[OFR2] Y3Sc2InN6 (space group C2/m, monoclinic) (remark: doubtful: it includes the strain energy of another functional's geometry): formation energy = -1.66 eV atom⁻¹
[DSH] BaMg2O3 (space group Immm, orthorhombic), at 2 GPa: calculated band gap = 6.17 eV
[HSE06+D3(BJ)] As5P3 (space group P3m1, trigonal): formation energy = 0.09 eV atom⁻¹
[HISS] LuZnAsO (space group R-3m, rhombohedral): calculated band gap = 1.39 eV
[LDA] KTlHfF6 (space group P312, trigonal): formation energy = -3.29 eV atom⁻¹
[r²SCAN+SOC] HfRh2Zn (space group Pmmm, orthorhombic): formation energy = -0.85 eV atom⁻¹
[r2SCAN] Hf3CO2 (space group Immm): mean atomic volume = 12.1 A^3/atom
[rVV10] In2Se2S (space group Cm): mean atomic volume = 27.3 A^3/atom
[QSGW] InAl3AsSb3 (space group Cm), at 2 GPa: calculated min. direct gap = 1.498 eV
[HSE06+BSE] Zr3SiO8 (space group I-42m, tetragonal): ground-state direct-exciton binding energy = 0.736 eV, excitation energy of the lowest-lying bright excitonic state = 5.385 eV, BSE refractive index at 589 nm = 2.197
[r2SCAN] ordered ZnS0.25Se0.5Te0.25 (space group Pmm2, orthorhombic), shear strain of +1.2% between the [100] and [010] directions: energy difference ΔE with respect to the unstrained lattice = 0.200 meV atom⁻¹, shearing stress (τ) = 0.229 GPa
[r2SCAN] Ag2SbAlSe4 (space group I-4, tetragonal): orientationally averaged electronic relative permittivity εr,∞ = 8.417, zero-frequency electronic refractive index (directional average) = 2.901
[SG4] CaRh2GaGe (space group I4mm): mean atomic volume = 17.7 A^3/atom
[PBEsol] CaZn3SeTe3 (space group R3m), -1.6% biaxial strain in the (0001) plane: mean atomic volume = 28.9 A^3/atom
[PBEsol] SrCu2Al (space group R-3m): density of states within about 0.2 eV of the Fermi energy = 0.474 states/eV per atom, average vF = 6.386 10⁵ m/s, Hill shear modulus = 29.86 GPa, isotropic Young's modulus in the Voigt–Reuss–Hill (VRH) scheme = 76.52 GPa, elastic constant C11 = 147.8 GPa, elastic constant C12 = 48.90 GPa
[PBEsol] BaGa2Te4 (space group P4/nbm) (remark: doubtful: the gap is so narrow that the bands may be inverted): orientationally averaged effective hole mass (harmonic average) = 0.266 m_0
[r2SCAN] TbRu2B2 (space group I4/mmm, tetragonal): elastic constant C13 = 66.01 GPa, elastic constant C33 = 168.1 GPa, elastic constant C44 = 21.61 GPa, largest local spin magnetic moment μ_spin = 5.980 μB, ν_VRH = 0.317, longitudinal wave velocity of the polycrystalline aggregate = 4.778 km s⁻¹
[PBEsol] BeInAlTeSe3 (space group P1), at 3 GPa: ε(0) = 10.7
[M08-SO] Ca2Pb (space group Fm-3m, cubic): calculated band gap = 2.67 eV [measured: Ca2Pb (PbCl2 type, Pnma): band gap 0.46 eV]
[r²SCAN+rVV10] Zr6Cr3CuIr2 (space group Cmmm, orthorhombic): mean atomic volume = 17.4 A^3/atom
[PBEsol] wolframite InTaO4 (space group P2/c): minimum optical phonon frequency ω_min at the Γ point (imaginary modes negative) = 105.0 cm-1
[r²SCAN+D3(BJ)-ATM] CsCdClBr2 (space group P2_1/m, monoclinic): electron band mass = 0.42 m_0
[SevenNet-0+D3(BJ) (machine-learned potential)] rhombohedral KNbO3, ε_biax = +2% in the (0001) plane, all other strains zero: energy difference ΔE with respect to the unstrained lattice = 9.509 meV atom⁻¹, mean biaxial stress (tension positive) = 5.381 GPa
[r2SCAN] CaScSe2 (space group R-3m, rhombohedral): in-plane ρλ product = 14.91 10⁻¹⁶ Ω m², ρ0λ along c = 26.30 10⁻¹⁶ Ω m²
[HSE06] ordered SrNiRuSi1.5Ge0.5 (space group C2, monoclinic), biaxially strained by +0.75% in the (001) plane: density of states within about 0.2 eV of the Fermi energy = 0.243 states/eV per atom, energy difference ΔE with respect to the unstrained lattice = 1.196 meV atom⁻¹, mean biaxial stress (tension positive) = 1.392 GPa
[HSE06] ZrNi2Si2 (space group I4/mmm, tetragonal), biaxially strained by -2.25% in the (110) plane: mean atomic volume = 13.2 A^3/atom [measured: unstrained ZrNi2Si2 (I4/mmm): volume 13.61 Å³/atom (diffraction)]
[WC] CuSnTe2 (space group R-3m) (remark: doubtful: it includes the strain energy of another functional's geometry): formation energy = -0.11 eV atom⁻¹
[LDA] O3-NaCoO2 (space group R-3m, rhombohedral): calculated min. direct gap = 0.923 eV
[PBEsol+DMFT] Ni2Sn3 (space group P-3m1, trigonal): calculated band gap = 0.00 eV
[PBEsol] Ag2InGaSe2Te2 (space group C2), +1% biaxial strain in the (001) plane (remark: without LO-TO splitting): highest phonon wavenumber at q = 0 (without LO–TO splitting) = 213 cm-1
[GW (G0W0 from HSE06)] CsRbLi4BiSb (space group Pmm2), at 2 GPa: calculated min. direct gap = 1.768 eV
[PBEsol] TlInBr2Cl (space group P1, triclinic): ε(0) = 15.1